[optB88-vdW] MnPRh (space group P6̄2m) (remark: doubtful: it includes the strain energy of another functional's geometry): ΔHf = -0.52 eV per atom
[PBEsol] Ba4Al (space group I4/m): single-crystal elastic constant C33 = 30.28 GPa, single-crystal elastic constant C44 = 11.79 GPa, VRH Poisson's ratio = 0.216
[HSE06] β-cristobalite-type GeO2 (space group I-42d): calculated minimum direct band gap = 5.991 eV, Voigt–Reuss–Hill shear modulus = 20.46 GPa, Young's modulus (Voigt–Reuss–Hill average) = 49.63 GPa, single-crystal elastic constant C11 = 65.96 GPa, single-crystal elastic constant C12 = -8.59 GPa, single-crystal elastic constant C13 = 23.61 GPa [experimental value: GeO2 (amorphous, vitreous): Young's modulus = 45 GPa (77 K); GeO2 (rutile structure, P42/mnm): shear modulus = 150.8 GPa (298 K, isotropic average); GeO2 (rutile, P42/mnm): band gap = 4.68 eV (10 K, optical absorption)]
[r2SCAN+D3(BJ)] C2I4 (space group P21/c), at 2 GPa: mean atomic volume = 28.8 Å^3/atom
[r²SCAN] CaPb₄Se₅ (space group I4/m): mean atomic volume = 28.9 Å^3/atom
[OFR2] AsHgP (space group R3m): ΔHf = 0.06 eV per atom
[r²SCAN] As₃Ga₃In₂Sb₂ (space group R3m), +0.75% uniaxial strain along [0001]: mean strain normal to the load axis = -0.160 %
[GW (G0W0 from r2SCAN)] AlBrS (space group P3m1): calculated minimum direct band gap = 4.824 eV